PdZnIn [Cmcm] by r2SCAN meta-GGA => volume per atom 17.2 A^3/atom
CuIn32As7P24 [Cmm2, no. 35] by r2SCAN+rVV10 => volume per atom 26.0 A^3/atom
Sc3Bi2Se [P63/mmc], (10-12) surface by r2SCAN+rVV10 => work function 3.86 eV
orthorhombic lanthanum indate [Pnma, no. 62] by r2SCAN meta-GGA => ΔHf -2.80 eV per atom
LiFeGeO4 [Imma, no. 74] by HSE06 hybrid DFT => maximum local moment m_max 4.05 μ_B, Js 0.82 T
1T-hafnium ditelluride [P-3m1, no. 164], scheme: MBD-FI, parts: layers by HSE06 without dispersion (on r2SCAN+D4's structures) => exfoliation energy per unit area from dispersion-uncorrected HSE06 1.0 meV Å⁻²
Sr3GeO5 [I4cm, no. 108] by an estimate of Ce³⁺'s light (PBEsol ΔSCF and a learned potential's force constants) => estimated Stokes shift for trivalent cerium 0.31 eV, predicted full width at half maximum of each of the two Ce³⁺ emission sub-bands at 300 K 226 meV
BiPtTe [P2_13, no. 198] by r2SCAN+rVV10 => magnetization M 0.00 μB/atom
LaCuZnP2 [P3m1] by the study of doping limits (r2SCAN, against HSE06's band edges) => n-type pinning energy below the CBM -0.134 eV, p-type Fermi level limit above Ev 0.04 eV
LiInTeSe [I2_12_12_1, no. 24] by r2SCAN+rVV10 (remark: no self-trapped carrier was found) => self-trapping energy of the hole polaron 0.00 eV
LaMgNi2 [Pmma, no. 51] by GGA-PBEsol => calculated bandgap 0.00 eV
alpha-YSF [P4/nmm] by r2SCAN meta-GGA => shear modulus 61 GPa, Young's modulus of elasticity 155 GPa
BeZnSi2P4 [I-4] by HSE06 hybrid DFT => volume per atom 17.8 A^3/atom
UPt2Si [Pnma] by r2SCAN meta-GGA => volume per atom 18.0 A^3/atom
GaSiS3 [P-31m, no. 162] by r2SCAN+rVV10 => ΔHf -0.65 eV per atom
HfZr3 [P6_3/mmc, no. 194] by r2SCAN meta-GGA => ΔHf 0.01 eV per atom
PtN2 [Pa-3], (100) surface by r2SCAN meta-GGA => E_surf 2.39 J/m2
In2S3 [R-3c] by r2SCAN+rVV10 => electron effective mass for density of states calculations 0.11 m_e, hole DOS mass 3.33 m_e, minimum interband spacing to the next-higher band over near-edge electron states 1.54 eV, electron effective mass in the lightest direction 0.11 m_e, electron effective mass in the heaviest direction 0.11 m_e, energy of the lowest opposite-spin conduction state above the conduction band minimum 0.00 eV
Ca2V3O8 [C2/m] by r2SCAN+U (remark: the magnetic order is undecided) => magnetization M 0.23 μB/atom
La5Sb4S [R-3m, no. 166] by r2SCAN+rVV10 => volume per atom 32.8 A^3/atom
In27AsP26 [F-43m, no. 216] by an optimally tuned hybrid (PBE-based) => tuned fraction of short-range exact exchange 25.7 %, Wannier function spread (tuning orbital) 3.21 Å²
Ag24OS7F8 [R3, no. 146], start: HSE06 by G0W0 from HSE06 => minimum direct G0W0 band gap (HSE06 starting point) 1.56 eV, Eg^dir − Eg (HSE06+G0W0) 0.17 eV
SrLaMgTaO6 [P2_1, no. 4] by HSE06 hybrid DFT => calculated bandgap 5.88 eV
Ca3Ga2Si2 [Immm], (001) surface by r2SCAN meta-GGA => work function 2.15 eV